Simulation summary

intermetallic NbPt2 (Immm)
functional: HSE06
electronic density of states near the Fermi level (within about 0.2 eV): 0.412 states/eV per atom
average electron speed at the Fermi level: 7.988 10⁵ m/s

MgHgTe2 (P-4m2), +0.5% biaxial strain in the (001) plane
functional: GGA-PBEsol
remark: without LO-TO splitting
ω_max(Γ): 247 cm^-1

sodium lithium strontium oxide (Na3LiSr2O4) (Cm)
functional: HSE06+BSE
real part of the complex refractive index at 589 nm with excitonic effects: 1.956

SnGe3Si8 (P3m1)
functional: GGA-PBEsol
bulk modulus B: 80 GPa

beta-nickel monoaluminide, +2% uniaxial strain along [110]
functional: EAM (force field)
elastic strain energy: 2.311 meV/atom
uniaxial stress (tension positive): 3.334 GPa

SC16 gallium arsenide (Pa-3)
functional: GFN1-xTB (tight binding)
remark: without LO-TO splitting
ω_max(Γ): 230 cm^-1
experimental value: GaAs (F-43m): highest zone-centre phonon = 267.5 cm⁻¹ (zone-centre TO phonon)

intermetallic MgIrZn2 (P4/mmm)
functional: vdW-DF-cx
frequency of the lowest Γ-point optical mode (negative values denote imaginary frequencies): 124.3 cm^-1

hafnium titanium carbide (Hf2TiC2) (R-3m)
functional: PET-OMAD-S (machine-learned potential)
Hill shear modulus: 80.22 GPa
E_Hill: 206.1 GPa
c11: 338.7 GPa
c12: 90.76 GPa
c13: 64.05 GPa
c33: 323.6 GPa

ZrSe5 (Cmcm)
functional: r²SCAN+D3(BJ)
lattice parameter along the a axis: 3.705 Å
b-axis lattice constant: 13.78 Å
lattice parameter c: 12.34 Å
mass per unit volume: 5.125 g/cm³
mean NN distance: 2.542 Å
smallest first-neighbour distance of zirconium: 2.729 Å

ScBaSiF (P4/nmm), -0.75% biaxial strain in the (100) plane
functional: GW (G0W0@r²SCAN)
calculated bandgap energy: 1.70 eV

C40 tungsten disilicide
functional: MACE-MPA-0 (machine-learned potential)
remark: without LO-TO splitting
ω_max(Γ): 430 cm^-1
experimental value: WSi2 (I4/mmm): highest zone-centre phonon = 450 cm⁻¹ (film, Raman scattering)

Ge2Si3 (R3m)
functional: HSEsol
calculated Eg^dir: 1.741 eV

ceria (cerium dioxide) (Fm-3m)
functional: SevenNet-0 (machine-learned potential)
formation energy per atom: -3.50 eV/atom
experimental value: formation enthalpy = -1089 kJ/mol (298 K)

tantalum niobium germanide (TaNbGe) (Fmmm), +2% uniaxial strain along [001], other dimensions held
functional: r²SCAN
electronic density of states near the Fermi level (within about 0.2 eV): 0.635 states/eV per atom
elastic strain energy: 7.002 meV/atom
uniaxial stress (tension positive): 6.481 GPa

Rb2SiH6 (Fm-3m)
functional: GGA-PBEsol
Poisson's ratio (Hill): 0.262
polycrystalline longitudinal sound velocity: 3.546 km s⁻¹
transverse sound velocity vt of the polycrystalline aggregate: 2.015 km s⁻¹
Debye temperature from elastic constants: 275.5 K

intermetallic NbRuIrCo (Pmmm)
functional: WC+SOC
electronic density of states near the Fermi level (within about 0.2 eV): 0.854 states/eV per atom
average electron speed at the Fermi level: 3.950 10⁵ m/s

In2B3P2Sb3 (Imm2), on the lattice of In2B3As2Sb3
functional: r²SCAN
electronic density of states near the Fermi level (within about 0.2 eV): 0.180 states/eV per atom

GeSn5C2 (R3m)
functional: r²SCAN
frequency of the lowest Γ-point optical mode (negative values denote imaginary frequencies): 11.29 cm^-1

Ni4InGe3 (Im-3m), on the lattice of Ni4AlGe3
functional: PBEsol+DMFT
largest persistent d-electron local moment in the paramagnet: 0.035 μB
largest instantaneous d-shell magnetic moment: 0.932 μB
quasiparticle mass enhancement: 1.140

intermetallic HfTa2Ru3 (P4/mmm), on the lattice of HfZr2Ru3
functional: AM05
electronic density of states near the Fermi level (within about 0.2 eV): 1.284 states/eV per atom

platinum indium sulfide (Pt3In2S2) (R-3m), on the lattice of Rh3In2S2
functional: GGA-PBEsol
ρ(300 K): 55.9 μΩ cm

CdSe (cadmium selenide) (R3m), -3% uniaxial strain along [1-100]
functional: HSE06
calculated bandgap energy: 1.44 eV
experimental value: unstrained CdSe (phase not stated): band gap = 1.74 eV (bulk material)

Nb5Pd (Cmmm), +2% biaxial strain in the (010) plane, other dimensions held
functional: r²SCAN
frequency of the lowest Γ-point optical mode (negative values denote imaginary frequencies): 92.87 cm^-1

intermetallic In4Bi (P-3m1)
functional: OFR2
calculated bandgap energy: 0.00 eV

Al2Ga2BP5 (R3m)
functional: rev-vdW-DF2
remark: doubtful: it includes the strain energy of another functional's geometry
formation energy per atom: -0.36 eV/atom

SrNa2SbH (P4/mmm)
functional: MN12-SX
calculated Eg^dir: 1.936 eV

chromium aluminum boride (Cr2AlB) (P6_3/mmc), +1.6% uniaxial strain along [11-20], other dimensions held
functional: GGA-PBEsol
electronic density of states near the Fermi level (within about 0.2 eV): 0.889 states/eV per atom
elastic strain energy: 2.715 meV/atom
uniaxial stress (tension positive): 4.826 GPa

Bi2Se3 (P-3m1)
functional: r²SCAN+D3(BJ)
mean atomic volume: 29.5 Å^3/atom
experimental value: Bi2Se3 (R-3m): volume = 28.38 Å³/atom (diffraction)

potassium barium bismuth oxide (KBa2BiO5) (Immm)
functional: HSE06
calculated Eg^dir: 2.975 eV

BaAl2O4 (barium aluminate) (C2)
functional: SCAN+rVV10
remark: doubtful
calculated bandgap energy: 4.41 eV
experimental value: BaAl2O4 (P63): band gap = 5.8 eV (approximate)

mercury zinc telluride (Hg3Zn2Te5) (I-4m2)
functional: GGA-PBEsol
remark: doubtful: two programs disagree under PBEsol
frequency of the lowest Γ-point optical mode (negative values denote imaginary frequencies): 19.84 cm^-1

yttrium sodium oxide (YNaO2) (R-3m), on the lattice of YCuO2
functional: B1WC
calculated Eg^dir: 3.295 eV